Computed values

Formula & Space group & System & measured & Theory & Remark & Result \\
\hline
orthorhombic ordered YTe$_{1.25}$Se$_{0.75}$ & Fmm2, #42 & - & - & DFT (r2SCAN) & - & ρ$_{calc}$ 6.333 g/cm3; ⟨d$_{NN}$⟩ 3.105 angstrom; a-axis lattice constant 8.575 angstrom; lattice parameter b 8.598 angstrom; cell length c 17.50 angstrom; Te–neighbour distance averaged over the 5 closest atoms 3.125 angstrom \\
tetragonal Ta$_{2}$NbVN$_{4}$ & P4mm, #99 & - & - & DFT-PBEsol & not the ground state; doubtful & ΔE$_{f}$ -1.13 eV atom⁻¹ \\
tetragonal SrPtGe$_{3}$ & I4mm, #107 & at the lattice parameters of SrNiGe$_{3}$ & - & DFT-PBEsol & - & density of states within about 0.2 eV of the Fermi energy 0.293 states/eV per atom \\
rhombohedral GeCdZn$_{5}$Se$_{7}$ & R3m, #160 & - & - & PET-OMat-S (machine-learned potential) & without LO-TO splitting & top zone-centre optical mode 219 1/cm \\
LiInTe2 & R-3m & - & - & DFT-PBEsol & - & bulk elastic modulus 34 GPa \\
SiSe2 & Ibam & - & - & DFT-PBEsol & - & lowest zone-center optical phonon frequency (negative if imaginary) -29.41 1/cm \\
cubic Ir$_{7}$Ga & Fm$\bar{3}$m, #225 & - & - & DFT (r2SCAN) & - & ρ$_{calc}$ 20.72 g/cm3; ⟨d$_{NN}$⟩ 2.717 angstrom; a-axis lattice constant 7.684 angstrom; avg. NN distance at the Ir site (12 neighbors) 2.717 angstrom \\
monoclinic Na$_{2}$LaBiSe$_{3}$S & Pm, #6 & - & - & DFT (LDA) & doubtful: it includes the strain energy of another functional's geometry & ΔE$_{f}$ -1.24 eV atom⁻¹ \\
trigonal CsK$_{2}$ScP$_{2}$O$_{8}$ & P$\bar{3}$m1, #164 & -1.2% strain applied along the [11$\bar{2}$0] axis & unstrained CsK2ScP2O8 (P-3m1): volume = 14.72 Å³/atom (293 K, diffraction) & HSEsol & - & cell volume per atom 14.3 Å³ per atom \\
orthorhombic Pd$_{8}$NiPt & Cmmm, #65 & - & - & PBEsol+DMFT & - & highest long-lived on-site d-electron moment in the paramagnetic (PM) phase 0.665 μB; highest instantaneous on-site magnetic moment of the d electrons 1.063 μB; quasiparticle mass renormalization 1.440 \\
tetragonal BaMgIn$_{3}$ & I$\bar{4}$m2, #119 & biaxially strained by +1% in the (001) plane, cell otherwise fixed & - & DFT-PBEsol & without LO-TO splitting & top zone-centre optical mode 191 1/cm \\
trigonal bismuth oxysulfide & P$\bar{3}$m1, #164 & - & - & DFT-PBEsol & - & cell volume per atom 18.2 Å³ per atom \\
monoclinic InAl$_{5}$GaP$_{4}$Sb$_{3}$ & Cm, #8 & - & - & hybrid DFT (HSE06) & - & calculated electronic band gap 0.96 eV \\
trigonal Li$_{3}$YAs$_{2}$ & P$\bar{3}$m1, #164 & - & - & DFT (r2SCAN) & - & ρ$_{calc}$ 4.138 g/cm3; ⟨d$_{NN}$⟩ 2.620 angstrom; a-axis lattice constant 4.214 angstrom; cell length c 6.773 angstrom; avg. NN distance at the As site (10 neighbors) 2.804 angstrom \\
KTaO3 & Pm-3m & +3.6% shear strain between [001] and [110] & unstrained KTaO3 (cubic, Pm-3m): refractive index = 2.24 (single crystal, at 623 nm) & HSE06+BSE & - & 589 nm refractive index with excitonic contributions included 2.350 \\
triclinic Mg$_{4}$AlGa$_{3}$As$_{4}$O$_{4}$ & P1, #1 & - & - & DFT-PBEsol & - & ΔE$_{f}$ -1.32 eV atom⁻¹ \\